DFT results

crystal; space group; case; method; remark; result; experiment
rhombohedral ordered Si0.5Ge0.5; R3m, #160; biaxially strained by +1% in the (11-20) plane; GFN1-xTB (tight binding); -; calculated Eg (direct) 0.621 eV; -
monoclinic Si3Ge8C; Pm, #6; -; GFN1-xTB (tight binding); -; volume 21.3 Å^3/atom; -
monoclinic ordered Ge0.25Si0.75; P2/m, #10; -; DFT-LDA; -; "lattice parameter a 6.669 Å; b-axis length 3.857 Å; c lattice constant 6.671 Å; mass density 3.220 g cm⁻³; average nearest-neighbor distance ⟨dNN⟩ 2.345 Å; angle β between the conventional lattice vectors a and c 109.4 °"; -
trigonal Y2CdSe4; P3m1, #156; -; SevenNet-0 (machine-learned potential); -; volume 34.6 Å^3/atom; -
Al4Ga3N5As2; R3m; -; PET-OMat-S (machine-learned potential); -; E_f -0.79 eV atom⁻¹; -
rhombohedral WSTe; R3m, #160; biaxially strained by -0.5% in the (0001) plane; PET-OMat-S+D3(BJ) (machine-learned potential); without LO-TO splitting; maximum zone-center phonon frequency (no LO-TO splitting) 401 cm^-1; -
rhombohedral WMoN; R3m, #160; -; DFT-LDA; -; "density of states within about 0.2 eV of the Fermi energy 0.535 states/eV per atom; average vF 4.165 10⁵ m/s"; -
monoclinic In2GaAlO6; Cm, #8; -; mBJ; -; effective mass of electrons 0.35 mₑ; -
zinc blende Sn0.5Ge0.5; -; -; GGA-PBE; -; E_f 0.02 eV atom⁻¹; -
hexagonal TaSi; P63/mmc, #194; at a pressure of 1.5 GPa; GGA-PBE; -; density of states within about 0.2 eV of the Fermi energy 0.827 states/eV per atom; -
cubic CdNi3O4; Pm-3m, #221; -; HSE; -; magnetic moment 0.75 μB per atom; -
hexagonal Al3B3N5P; P-6m2, #187; -; HSE06@PBE; -; calculated Eg (direct) 0.499 eV; -
hexagonal Ru2Si; P-62m, #189; -; GGA-PBEsol; -; density of states within about 0.2 eV of the Fermi energy 0.730 states/eV per atom; -
orthorhombic PtPdSnSi; Pmc21, #26; -; WC; -; calculated E_gap 0.00 eV; -
Sb2S3; -; sheet, +1.2% uniaxial strain along a shortest lattice vector; GGA-PBEsol; -; EA 5.25 eV; -
orthorhombic Fe2PtNi; Pmmm, #47; biaxially strained by +1.6% in the (010) plane; DFT-LDA; -; magnetic moment 1.56 μB per atom; -
cubic Cu2CoSn; Fm-3m, #225; -; r²SCAN; doubtful: the run may have ended in a false, metastable or unconverged electronic or spin state; "density of states within about 0.2 eV of the Fermi energy 0.916 states/eV per atom; average vF 3.061 10⁵ m/s; spin polarization near EF -69.71 %; maximum local spin moment 1.505 μB"; -
La-123 (Ba2LaCu3O7); -; ε_[001] = -3%, uniaxial; GGA-PBEsol; doubtful; density of states within about 0.4 eV of the Fermi energy 0.377 states/eV per atom; -
H4MnO2BrCl; Cm; +1% uniaxial strain along [010]; GGA-PBE; -; "lattice parameter a 8.333 Å; b-axis length 8.909 Å; c lattice constant 3.852 Å; mass density 2.491 g cm⁻³; average nearest-neighbor distance ⟨dNN⟩ 1.413 Å; shortest bond length from O to its first coordination sphere 0.992 Å"; -
tetragonal CdCl2; P42/mnm, #136; -; DFT-LDA; -; calculated E_gap 2.10 eV; CdCl2 (R-3m): band gap = 6.4 eV (single crystal, near-normal-incidence reflectance)
rhombohedral Li2Br3; R-3c, #167; at a pressure of 4 GPa; GGA-PBEsol; -; volumetric change -11.69 %; -
GeSe; -; 2D slab, biaxial in-plane strain ε = +1.5%; GGA-PBEsol; -; EA 3.53 eV; -
SnO; -; sheet, +4.8% uniaxial strain along a shortest lattice vector; GGA-PBE; doubtful; effective mass of electrons 1.02 mₑ; -
rhombohedral CdAl; R-3m, #166; -; GGA-PBEsol; -; E_f 0.11 eV atom⁻¹; -
Co2Ni3Si10; Immm; +2.25% shear strain between [100] and [001]; SevenNet-l3i5 (machine-learned potential); -; "energy relative to the unstrained structure 0.395 meV per atom; shearing stress 0.433 GPa"; -
Sr2ZnN2; I4/mmm; +1% biaxial strain in the (001) plane; GGA-PBE; without LO-TO splitting; maximum zone-center phonon frequency (no LO-TO splitting) 639 cm^-1; -
monoclinic PbSi2S; Cm, #8; -; DFT-LDA; without LO-TO splitting; maximum zone-center phonon frequency (no LO-TO splitting) 544 cm^-1; -
monoclinic Ge7Si5; C2, #5; -; GFN1-xTB (tight binding); without LO-TO splitting; maximum zone-center phonon frequency (no LO-TO splitting) 399 cm^-1; -
tetragonal GaPO4; I-4, #82; ε_[110] = +2.4%, uniaxial; HSE06@PBE; -; calculated E_gap 6.78 eV; unstrained GaPO4 (P3121): band gap = 7.1 eV
Cu2AuAg; Pmm2; -; EAM (force field); -; "G_VRH 33.11 GPa; Young's modulus (Voigt–Reuss–Hill average) 91.71 GPa; Poisson's ratio νH in the Hill approximation 0.385; longitudinal wave speed cL in a polycrystal 3.812 km/s; transverse elastic wave velocity in the polycrystal 1.649 km/s; elastic Debye temperature θD 226.3 K"; -
trigonal Sn3Si3C4Ge2; P3m1, #156; -; PET-MAD-S 1.6 (machine-learned potential); -; volume 16.3 Å^3/atom; -
rhombohedral TiSiC2; R3m, #160; -; GGA-PBEsol; doubtful; reciprocal of the direction-averaged inverse hole effective mass 1.396 mₑ; -